Computed values

WMo₂N₃ [P6₃/mmc]
functional: PET-OMat-S (machine-learned potential)
shear modulus (Hill average): 219.2 GPa
Young's modulus (Hill average): 543.7 GPa
elastic constant C11: 555.3 GPa
elastic constant C12: 217.7 GPa
elastic constant C13: 217.3 GPa
elastic constant C33: 752.4 GPa

Au4SrP2 [R-3m]
functional: MACE-MPA-0 (machine-learned potential)
shear modulus (Hill average): 9.27 GPa
Young's modulus (Hill average): 26.60 GPa
elastic constant C11: 80.10 GPa
elastic constant C12: 63.59 GPa
elastic constant C13: 57.99 GPa
elastic constant C33: 89.56 GPa

SnGeS₂ [R-3m]
functional: SevenNet-l3i5 (machine-learned potential)
shear modulus (Hill average): 28.23 GPa
Young's modulus (Hill average): 73.05 GPa
elastic constant C11: 93.65 GPa
elastic constant C12: 34.81 GPa
elastic constant C13: 47.86 GPa
elastic constant C33: 82.63 GPa

CdYPd [P-62m]
functional: SevenNet-0 (machine-learned potential)
shear modulus (Hill average): 12.46 GPa
Young's modulus (Hill average): 35.47 GPa
elastic constant C11: 102.9 GPa
elastic constant C12: 79.36 GPa
elastic constant C13: 71.43 GPa
elastic constant C33: 73.19 GPa

CuAgTa₂O₆ [R32]
functional: MACE-MPA-0 (machine-learned potential)
shear modulus (Hill average): 74.14 GPa
Young's modulus (Hill average): 196.2 GPa
Poisson's ratio (Hill average): 0.323
longitudinal speed of sound in a polycrystal: 5.689 km/s
transverse speed of sound in a polycrystal: 2.907 km/s
elastic Debye temperature: 424.6 K

Cs₂Na₂PBr [P4mm]
functional: DFT (LDA)
shear modulus (Hill average): 8.34 GPa
Young's modulus (Hill average): 22.04 GPa
elastic constant C11: 41.09 GPa
elastic constant C12: 5.22 GPa
elastic constant C13: 15.70 GPa

Cd₂STe [P3m1]
functional: DFT (PBEsol)
shear modulus (Hill average): 14.10 GPa
Young's modulus (Hill average): 38.57 GPa
elastic constant C11: 67.81 GPa
elastic constant C12: 40.35 GPa
elastic constant C13: 34.87 GPa
elastic constant C33: 80.59 GPa

YScPt2Ga10 [Pmmm]
functional: PET-OMat-S (machine-learned potential)
shear modulus (Hill average): 35.36 GPa
Young's modulus (Hill average): 92.82 GPa
Poisson's ratio (Hill average): 0.312
longitudinal speed of sound in a polycrystal: 4.064 km/s
transverse speed of sound in a polycrystal: 2.123 km/s
elastic Debye temperature: 267.6 K

AgGaSeTe [Cc]
functional: MACE-MPA-0 (machine-learned potential)
shear modulus (Hill average): 14.55 GPa
Young's modulus (Hill average): 38.90 GPa
Poisson's ratio (Hill average): 0.337
longitudinal speed of sound in a polycrystal: 3.263 km/s
transverse speed of sound in a polycrystal: 1.618 km/s
elastic Debye temperature: 176.6 K

Cd₂ZnSe₃ [I-4m2]
functional: PW91
shear modulus (Hill average): 17.11 GPa
Young's modulus (Hill average): 46.17 GPa
elastic constant C11: 77.78 GPa
elastic constant C12: 29.96 GPa
elastic constant C13: 44.45 GPa

InTe [P6₃/mmc], same cell size and shape as InSe
functional: PBE+D3(BJ)
remark: doubtful
shear modulus (Hill average): 19.02 GPa
Young's modulus (Hill average): 51.52 GPa
elastic constant C11: 79.62 GPa
elastic constant C12: 42.91 GPa
elastic constant C13: 43.01 GPa
elastic constant C33: 122.5 GPa

δ-HfN
functional: PET-OMAD-S (machine-learned potential)
shear modulus (Hill average): 159.6 GPa
Young's modulus (Hill average): 398.4 GPa
elastic constant C11: 582.5 GPa
elastic constant C12: 104.3 GPa
elastic constant C44: 121.1 GPa
Poisson's ratio (Hill average): 0.248
experiment: shear modulus = 202 GPa (cubic), Young's modulus = 464 GPa (NaCl type), C11 = 679 GPa (295 K, neutron scattering), C12 = 119 GPa (rock salt), C44 = 150 GPa (295 K, neutron scattering), Poisson's ratio = 0.25 (cubic)

CdHg₃Te₄ [P-43m]
functional: PET-MAD-S 1.6 (machine-learned potential)
shear modulus (Hill average): 8.21 GPa
Young's modulus (Hill average): 22.97 GPa
elastic constant C11: 42.88 GPa
elastic constant C12: 35.56 GPa
elastic constant C44: 13.97 GPa
Poisson's ratio (Hill average): 0.399

HgMgSe₂ [P6₃mc]
functional: SevenNet-l3i5+D3(BJ) (machine-learned potential)
shear modulus (Hill average): 13.16 GPa
Young's modulus (Hill average): 35.98 GPa
elastic constant C11: 65.29 GPa
elastic constant C12: 40.55 GPa
elastic constant C13: 30.60 GPa
elastic constant C33: 73.42 GPa

ZrMoMnOs [I-4m2]
functional: PET-OMat-S (machine-learned potential)
shear modulus (Hill average): 60.33 GPa
Young's modulus (Hill average): 163.6 GPa
Poisson's ratio (Hill average): 0.356
longitudinal speed of sound in a polycrystal: 4.845 km/s
transverse speed of sound in a polycrystal: 2.293 km/s
elastic Debye temperature: 307.1 K

CoCu [P-6m2]
functional: SevenNet-l3i5 (machine-learned potential)
shear modulus (Hill average): 67.52 GPa
Young's modulus (Hill average): 182.0 GPa
elastic constant C11: 291.4 GPa
elastic constant C12: 172.7 GPa
elastic constant C13: 116.9 GPa
elastic constant C33: 396.0 GPa

CuIr₃Ni₂ [P3m1]
functional: PET-OMat-S (machine-learned potential)
shear modulus (Hill average): 102.1 GPa
Young's modulus (Hill average): 268.7 GPa
elastic constant C11: 432.0 GPa
elastic constant C12: 175.1 GPa
elastic constant C13: 153.0 GPa
elastic constant C33: 370.4 GPa

MgRuO₃ [R-3]
functional: MACE-MPA-0 (machine-learned potential)
remark: doubtful: it relaxed to a cell whose proportions differ from the given one's by over 8%
shear modulus (Hill average): 38.56 GPa
Young's modulus (Hill average): 105.6 GPa
elastic constant C11: 184.4 GPa
elastic constant C12: 125.3 GPa
elastic constant C13: 104.9 GPa
elastic constant C33: 177.6 GPa

WNbSi4 [Cmmm]
functional: PET-OMAD-S (machine-learned potential)
shear modulus (Hill average): 137.5 GPa
Young's modulus (Hill average): 331.3 GPa

Al₄Sb₃P [P-43m]
functional: DFT (PBEsol)
shear modulus (Hill average): 31.82 GPa
Young's modulus (Hill average): 81.14 GPa
elastic constant C11: 89.67 GPa
elastic constant C12: 45.32 GPa
elastic constant C44: 40.54 GPa

GaAl₂N₂P [P2₁]
functional: PET-OMat-S (machine-learned potential)
shear modulus (Hill average): 84.10 GPa
Young's modulus (Hill average): 209.0 GPa

HfTa5C6 [P-3m1]
functional: PET-OMAD-S (machine-learned potential)
shear modulus (Hill average): 164.4 GPa
Young's modulus (Hill average): 415.8 GPa
elastic constant C11: 502.2 GPa
elastic constant C12: 165.5 GPa
elastic constant C13: 215.3 GPa
elastic constant C33: 447.8 GPa

NaAuSe [P4/nmm]
functional: DFT (PBEsol)
remark: doubtful
shear modulus (Hill average): 13.40 GPa
Young's modulus (Hill average): 36.43 GPa
elastic constant C11: 62.72 GPa
elastic constant C12: 34.12 GPa
elastic constant C13: 32.80 GPa
elastic constant C33: 63.98 GPa

KVO₂ [P4/mmm]
functional: MACE-MPA-0 (machine-learned potential)
shear modulus (Hill average): 70.97 GPa
Young's modulus (Hill average): 175.9 GPa
elastic constant C11: 171.5 GPa
elastic constant C12: 75.50 GPa
elastic constant C13: 49.51 GPa
elastic constant C33: 352.0 GPa